First-principles data

Formula & Space group & System & experiment & Theory & Remark & Result \\
\hline
beta-acetonitrile (C2H3N) & Cmc21 & at 4 GPa & - & DD-PBE0 & - & calculated lowest direct bandgap 9.757 eV \\
HfIrLiSi & F-43m, No. 216 & - & - & DFT (PBEsol) & - & hole effective mass (harmonic mean over directions) 0.660 m0; G_VRH 85.10 GPa; Hill Young's modulus E_H 220.5 GPa; elastic stiffness constant C11 253.4 GPa; elastic stiffness constant C12 142.6 GPa \\
Cl5K3Mn & I4/mcm, No. 140 & - & - & DFT (PBEsol) & - & elastic stiffness constant C44 10.89 GPa; largest atomic spin magnetic moment 4.196 μ_B; Poisson's ratio (Hill) 0.274; speed of sound (longitudinal, polycrystalline) 3.328 km/s; shear sound speed (polycrystalline) 1.856 km/s; Debye temperature from elastic constants 203.9 K \\
ClH2LiO & Pmma, No. 51 & - & - & DFT-LDA & - & Debye temperature from elastic constants 470.7 K \\
ordered MgSn0.5Si0.5N2 & I-4, No. 82 & - & - & r2SCAN meta-GGA & - & min. optical phonon freq. at Γ (imag. as negative) 235.4 cm-1; mean clamped-ion dielectric constant 4.807; orientationally averaged refractive index in the long-wavelength limit 2.192; Δn (n_e − n_o) 0.083 \\
Co2Ir2Ru3 & R-3m, No. 166 & - & - & MACE-MPA-0 (machine-learned potential) & - & average volume per atom 13.4 Å3/atom \\
Au2GaAsSe4 & I-4 & on the lattice of Ag2GaAsSe4 & - & DFT (PBEsol) & - & median energy of optical transitions 1.854 eV \\
InSbSe2 & P4/mmm & - & - & HSE06 hybrid DFT & doubtful: it includes the strain energy of another functional's geometry & ΔE_f -0.22 eV atom⁻¹ \\
Ni8AuPdSn2 & P3m1 & - & - & HSE06 hybrid DFT & - & average volume per atom 12.9 Å3/atom \\
TaIr6Ni2 & C2/m & - & - & r2SCAN meta-GGA & - & crystallographic density D_x 19.30 g/cc; nearest-neighbor distance averaged over all atoms 2.653 angstrom; lattice constant a 8.484 angstrom; lattice constant b 3.810 angstrom; unit-cell edge length c 8.091 angstrom; lattice parameter β (conventional cell) 107.2 deg \\
C16H10HgN4S4 & C2, No. 5 & - & volume = 12.51 Å³/atom (105 K, diffraction) & r2SCAN+D4 & - & average volume per atom 12.4 Å3/atom \\
MoSi4Ti3 & Pmmm, No. 47 & ε_biax = +3% in the (001) plane, all other strains zero & - & PET-MAD-S 1.6 (machine-learned potential) & - & strain energy 22.54 meV per atom; mean biaxial stress (tension positive) 7.862 GPa \\
NbO6PbTa & P-1, No. 2 & P-1-type order, 33% pairs of dissimilar atoms & - & HSE06 hybrid DFT & - & energy per atom referenced to the Cm atomic arrangement -0.093 meV per atom \\
AsCl3H4Pb & R3, No. 146 & - & - & DFT (PBEsol) & - & crystallographic density D_x 3.620 g/cc; nearest-neighbor distance averaged over all atoms 1.950 angstrom; lattice constant a 7.838 angstrom; unit-cell edge length c 10.15 angstrom; ⟨d_NN⟩ (As site, 4-fold coordination) 1.516 angstrom \\
ordered W0.75Mo0.25N & Fmm2, No. 42 & - & - & PBEsol+DMFT & - & calculated band gap 0.00 eV \\
Al6BInN8 & P3m1, No. 156 & - & - & r2SCAN meta-GGA & - & electron effective mass 0.60 m0 \\